Computed values

crystal	space group	theory	cell volume per atom [A^3/atom]	lab value
1T-MoS2	-	rev-vdW-DF2	17.5	MoS2 (R3m): volume = 17.68 Å³/atom (diffraction)
Zr3IrPdIn3	P-6	SevenNet-l3i5 (machine-learned potential)	20.9	-